Simulation summary

Compound & Space group & Case & Theory & Remark & E$_{f}$ [eV atom⁻¹] & experiment \\
\hline
ordered Sc$_{0.625}$In$_{0.375}$N & Pmm2 & - & PW91 & doubtful: it includes the strain energy of another functional's geometry & -1.1 & - \\
ordered Ga$_{0.5}$Al$_{0.5}$P & P$\bar{4}$m2 & - & DFT-PBEsol & - & -0.5 & - \\
ORb & F$\bar{4}$3m & - & WC & - & -0.5 & Rb2O2 (Immm): formation enthalpy -472 kJ/mol, or -1.223 eV/atom (298 K) \\
LaO$_{4}$Ta & P$\bar{4}$m2 & - & DFT-PBE & - & -2.9 & - \\
VMoS2 & P-3m1 & - & DFT-PBE & - & -0.6 & - \\
CoPd3Ge2Si2 & P4mm & - & PET-OMat-S (machine-learned potential) & - & -0.3 & - \\
CaO$_{3}$Ru & Cmcm & - & LAK & doubtful: it includes the strain energy of another functional's geometry & -2.1 & - \\
In$_{2}$LaLuO$_{6}$ & R32 & - & DFT (r2SCAN) & doubtful: it includes the strain energy of another functional's geometry & -2.7 & - \\
BaS$_{6}$SrZr$_{2}$ & P$\bar{6}$m2 & - & DFT-PBEsol & - & -1.8 & - \\
Zr4MoN5 & R-3m & - & DFT-PBEsol & doubtful: it includes the strain energy of another functional's geometry & -1.8 & - \\
AlGa$_{2}$In$_{3}$P$_{6}$ & Cm & - & DFT-PBEsol & - & -0.3 & - \\
PbSi11 & Cm & - & DFT-PBE & - & 0.1 & - \\
Ge3Si5 & R3m & - & WC & doubtful: it includes the strain energy of another functional's geometry & 0.0 & - \\
S$_{4}$VZr & Pc & spins ferromagnetic & DFT (r2SCAN) & doubtful: it includes the strain energy of another functional's geometry & -1.2 & - \\
cubic Hf3N4 & I-43d & - & DFT-PBEsol & - & -1.7 & - \\
Cu2PbPAs & P4mm & - & DFT (LDA) & - & 0.2 & - \\
C$_{3}$In$_{4}$N & Pm$\bar{3}$m & - & PET-OMat-S (machine-learned potential) & - & 1.2 & - \\
CaSi & Fm-3m & - & DFT-PBE & - & 0.2 & CaSi (Cmcm): formation enthalpy -0.5141 eV/atom (powder, 298 K, Knudsen effusion mass spectrometry and microbalance) \\
N$_{2}$ScY & C2/m & - & DFT-PBE & - & -1.8 & - \\
C$_{6}$GePb$_{3}$ & R3m & - & rev-vdW-DF2 & - & 1.1 & - \\
NbP & P63/mmc & started as NiAs type & DFT-PBE & doubtful: it includes the strain energy of another functional's geometry & -1.0 & - \\
Ga$_{2}$InN$_{3}$ & P$\bar{3}$m1 & - & PET-OMat-S (machine-learned potential) & - & 0.1 & - \\
Co$_{3}$Fe$_{4}$Pd & P4/mmm & - & DFT-PBE & doubtful: it includes the strain energy of another functional's geometry & 0.0 & - \\
tetragonal InTe$_{2}$Tl & - & - & DFT (r2SCAN) & - & -0.5 & - \\
MnZnSe2 & Cm & - & MACE-MPA-0 (machine-learned potential) & - & -0.6 & - \\
CsLaO$_{6}$Ti$_{2}$ & P4/mmm & - & DFT-PBE & - & -2.9 & - \\
NbMoS2Se2 & Pm & - & PBE+D3(BJ) & - & -0.9 & - \\
AlO$_{6}$Sm$_{2}$Ti & R$\bar{3}$ & - & SevenNet-0 (machine-learned potential) & - & -3.2 & - \\
ZrSiGe2 & P-4m2 & - & revPBE & - & 0.3 & - \\
FeO$_{2}$Se$_{2}$Ta & P2/m & - & DFT-PBEsol & - & -1.2 & - \\
Ba2MnVO6 & Fm-3m & - & PBE+U & - & -2.7 & - \\
HfS$_{2}$ & Fm$\bar{3}$m & - & MACE-MPA-0 (machine-learned potential) & - & -1.3 & - \\